Calculated properties

Task: estimate the DFT-PBE result for Sr$_2$Sn in P$\bar{6}$2m.
Answer: mean atomic volume 39 Å3/atom
Experiment gives Sr2Sn (Pnma) a volume of 37.95 Å³/atom (diffraction).

Task: estimate the DFT-r2SCAN result for Na$_3$TlCeO$_5$ in P$\bar{1}$ (no spin).
Answer: mean atomic volume 14 Å3/atom